* Ba5Pd2H3 [C2/m], (110) surface: r2SCAN surface energy γ 0.35 J m⁻²
* HgF2 [Fm-3m]: r2SCAN heat of formation -1.61 eV per atom; vs expt.: formation enthalpy -422.6 kJ/mol (fluorite (C1), 298.15 K)
* GaAs, doped with 10^17 cm⁻³ Zn, grown at 700 °C with anion share 0.4: HSE (33% exact exchange) defect energies in mass action log₁₀ of the hole density in cm⁻³ 16.98, thermodynamic supersaturation -1.03 eV
* CdCl2-type CdBr2 [R-3m]: r²SCAN+rVV10 volumetric mass density 5.22 g/cm^3, E_hull (compound itself excluded from the hull) -110 meV per atom, cohesive energy Ec 2.46 eV per atom; vs expt.: density 5.19 g/cm³ (298 K), cohesive energy 155 kcal/mol (total bonding energy per mole of formula units)
* Sr3MgAl8 [P4/mmm]: r2SCAN heat of formation -0.23 eV per atom
* rock-salt ZrN [Fm-3m], (100) surface: PBE surface energy γ 1.40 J m⁻²
* HfMoS [P4/nmm]: r²SCAN+rVV10 heat of formation -1.01 eV per atom
* PbHgTh2N2 [P4mm]: r2SCAN volumetric mass density 10.62 g/cm^3, E_hull (compound itself excluded from the hull) 0 meV per atom, cohesive energy Ec 5.45 eV per atom, DOS at the Fermi level 0.30 per eV per atom
* AcZn3P3 [Pnma]: r²SCAN+rVV10 magnetic moment 0.00 μB/atom
* AgAlSeS [P3m1]: r²SCAN+rVV10 volume 19.6 A^3/atom
* IrAsSe [P213]: HSE06 calculated min. direct gap 2.55 eV
* LiInO2 [I41/amd]: DD-r²SCANH with spin-orbit coupling bandgap difference (lowest direct − fundamental, DD-r2SCANH) 0.72 eV
* Ba impurity in a 30 nm Ga18In18N36 layer: VASP (PBE+U) defect level above the VBM 1.042 eV, electron capture barrier ΔEb 0.0124 eV, log10 of the Shockley–Read–Hall lifetime -9.99 s, IQE at J = 1000 A/cm² 0.0467 %
* PbMgGe2Cl14 [P-31c], (0001) surface: band alignment in G0W0 (on r²SCAN's bands) ionization energy (G0W0) 10.02 eV, E_vac − E_CBM (G_0W_0) 5.88 eV
* Heusler Ru2FeSn: r2SCAN magnetic moment 1.09 μB/atom; vs expt.: saturation moment per atom 0.825 μB (Heusler, 77 K, in a field of 7 kOe)
* Ba3GeO5 [P4/ncc], start: r²SCAN: G0W0@r²SCAN min. Eg^dir (G0W0, r2SCAN start) 5.33 eV, ΔEg (direct minus fundamental, G0W0 from r²SCAN) 0.01 eV
* TaReO6 [Fm-3m]: r2SCAN volumetric mass density 6.91 g/cm^3, E_hull (compound itself excluded from the hull) 33 meV per atom, cohesive energy Ec 6.31 eV per atom
* Sr2TiGeO6 [Fm-3m]: r2SCAN volume 11.4 A^3/atom
* NaMgH3 [Pnma]: r2SCAN heat of formation -0.31 eV per atom; vs expt.: formation enthalpy -145 kJ/mol (from hydrogen's equilibrium pressures)
* Na3MoO4Br [P4/nmm]: an optimally tuned hybrid (PBE-based, with a spin-orbit correction) calculated difference between the minimum direct gap and the fundamental gap with the optimally tuned hybrid functional 0.22 eV
* zavaritskite (BiOF): r²SCAN+D4 volume 14.4 A^3/atom; vs expt.: volume 14.66 Å³/atom (diffraction)
* LuBiO2Cl2 [P4mm]: r2SCAN heat of formation -2.35 eV per atom
* Ba2Pt2SiAs [P21]: r2SCAN volumetric mass density 8.41 g/cm^3, E_hull (compound itself excluded from the hull) -14 meV per atom, cohesive energy Ec 4.96 eV per atom, DOS at the Fermi level 0.31 per eV per atom
* YGeCl5 [C2/m], (20-1) surface: r²SCAN+D4 (remark: perhaps lowered by a distortion) surface energy γ 0.15 J m⁻²
* AlP with an InP content of 10% and beryllium doping of 10^19.34 cm⁻³, for a growth temperature of 1000 °C and an anion share of 0.7: our DFT code (r²SCAN) (remark: in holes, at the solubility limit) base-10 logarithm of the doping limit per cm³ 19.18
* HO–Si–NH–Si(O)–CH3 dimers at +0.5% strain: PBE steric and strain contribution to the energy 0.58 eV per dimer, ionisation energy I 4.25 eV
* layered perovskite K2ZnF4: r2SCAN volumetric mass density 3.41 g/cm^3, E_hull (compound itself excluded from the hull) -5 meV per atom, cohesive energy Ec 3.83 eV per atom
* NaBa2VO5 [P21/m]: r²SCANh calculated VBM–CBM gap 3.10 eV
* KGeSiH [P3m1], wavelength: 2090: crystal optics for second-harmonic generation (r²SCAN+rVV10's bands, shifted to HSE06's gap) walk-off angle along the optimal phase-matching direction at 2090 nm 12.1 degrees, Δn(2090 nm) 0.768, shortest wavelength generated by phase-matched frequency doubling 589 nm
* Sr2HgBr6 [R-3]: r2SCAN conduction-band density of states effective mass 0.88 m0, m*e along the lightest axis 0.91 m0, electron effective mass in the heaviest direction 1.08 m0, splitting between the lowest and next conduction bands at the conduction band minimum 3.23 eV, hole density-of-states effective mass 11.26 m0, lowest hole effective mass in any crystal direction 2.14 m0
* HfGeSe [P4/nmm]: r²SCAN+rVV10 heat of formation -1.09 eV per atom
* NaYTa2N4 [P2/m]: PBE heat of formation -1.14 eV per atom